At the HSE06 level, the (11-20) face of SnLiBr3 (space group R3c) (7.2 Å thin film) shows a calculated electronic band gap of 3.78 eV. At the PBEsol level, substitutional vanadium on the Ir site in A15 IrNb3 (on 1 of 8 sublattice sites) (remark: doubtful) shows a ΔE_sub of 1.61 eV. At the DD-RSH-CAM level, substitutional Sb on the Mg site in akimotoite (MgSiO3) (on 1 of 14 sublattice sites) shows a calculated electronic gap between occupied and empty levels of 3.897 eV, a cell spin magnetic moment of 1 μ_B and a maximum atom-resolved spin moment of 0.219 μ_B. Experiment gives bulk Ir4In2EuGe4 (I-42m) a band gap of 0.26 eV (optical). At the r²SCAN level, the (001) face of Ir4In2EuGe4 (space group I-42m) (8.7 Å thin film) shows a calculated electronic band gap of 0.00 eV. At the PBEsol level, a neutral Zn vacancy in Zn2CuP2O8 (space group P-1) (26-atom supercell, referenced to the pure elements) shows a defect formation enthalpy ΔHf of 4.79 eV. According to PBEsol, substitutional Sb on the Te site (6-fold site) in CuYBaTe3 (space group Cmcm) (on 1 of 18 sublattice sites) (remark: doubtful) has a ΔE_sub of 1.61 eV. At the PBEsol level, the (101) face of TlNi2Se2 (space group I4/mmm) (3.7 Å thin film) shows a vacuum work function of 4.52 eV. At the HSE06 level, the (101) face of MnSrSb2 (space group P4/nmm) (4.1 Å thin film) (remark: not the ground state; doubtful: it includes the strain energy of another functional's geometry) shows a surface energy γ of 0.52 J m⁻². According to HSE06, a neutral In-on-P antisite defect in InBPAs (space group Pmm2) (32 atoms per supercell) has a D(E) averaged from about 0.4 eV below to about 0.4 eV above EF of 0.061 states/eV per atom. According to r²SCAN, a neutral Au vacancy (4-fold site) in AlAu4P10 (space group R3m) (30-atom supercell, referenced to the pure elements) has a defect formation enthalpy ΔHf of 1.36 eV. According to PBEsol, neutral C in an interstitial position in Bi3In4 (space group R-3) (28-atom host supercell, In-rich regime) has a defect formation enthalpy ΔHf of 2.95 eV. At the LDA level, Mo5Ti2Ta2 (space group Fmm2) (remark: doubtful: it includes the strain energy of another functional's geometry) shows an energy relative to the composition-weighted average of Ti4Mo5 and Ta4Mo5 in their Fmmm forms of 3.194 meV per atom. In experiments on undoped Li2MnSnSe4 (orthorhombic), the band gap is 2.03 eV. According to DD-r2SCANH, a neutral Se interstitial in Li2MnSnSe4 (space group I-4) (32-atom cell) has a calculated maximum gap around the Fermi energy of 1.937 eV, a calculated electronic gap between occupied and empty levels of 1.937 eV, a cell spin magnetic moment of 0.000 μ_B and a maximum atom-resolved spin moment of 4.531 μ_B. At the r²SCAN level, Li substituting for Si in Co3Si (space group P63/mmc) (16.7% Li) shows a spin polarization near the Fermi level of -62.26 % and a maximum atom-resolved spin moment of 1.747 μ_B. According to PBEsol, BiVLu2O8 (space group I-4) (remark: doubtful) has a harmonic average of the effective mass of holes over crystal directions of 2.550 mₑ. According to MACE-MPA-0 (machine-learned potential), a neutral Pt vacancy (6-fold site) in PdPt8CaSr2 (space group C2/m) (36-atom supercell, referenced to the pure elements) has a defect formation enthalpy ΔHf of 0.82 eV. At the HSEsol level, the (110) face of V5Ti (space group C2/m) (3.6 Å thin film) (remark: doubtful: it includes the strain energy of another functional's geometry) shows a surface energy γ of 2.78 J m⁻². According to r²SCAN, Co substituting for Ni in MgNiSi3 (space group C2/m) (1 in 10) has a D(E) averaged from about 0.4 eV below to about 0.4 eV above EF of 0.240 states/eV per atom. At the r²SCAN level, a neutral Mg vacancy in AlRh2Mg2 (space group P4/mbm) (40-atom supercell, referenced to the pure elements) shows a defect formation enthalpy ΔHf of 2.49 eV. According to HISS, the (001) surface of MnCo4Ge6 (space group I-42m) (12.8 Å film) has a total magnetic moment per atom of 0.63 μB per atom. At the B1WC level, Bi2LiNa4Cs (space group P3m1) shows a calculated electronic band gap of 0.34 eV. According to PBEsol, a neutral Nb-on-Zr antisite (next to 6 N) in Zr4NbCN4 (space group R-3m) (30-atom cell, from the pure elements) (remark: doubtful: it relaxed to a cell whose proportions differ from the given one's by over 8%) has a defect formation enthalpy ΔHf of 1.43 eV. At the HSEsol level, a (010) film of LaCo2Zn5 (about 7 Å thick (on the ordered crystal's own axes), with Ag for the outermost Zn) (remark: doubtful) shows a D(E) averaged from about 0.2 eV below to about 0.2 eV above EF of 0.424 states/eV per atom. At the r2SCAN+SOC level, Ir substituting for Nb in C15 NbCr2 (space group Fd-3m) (1 in 8) shows a D(E) averaged from about 0.4 eV below to about 0.4 eV above EF of 1.017 states/eV per atom.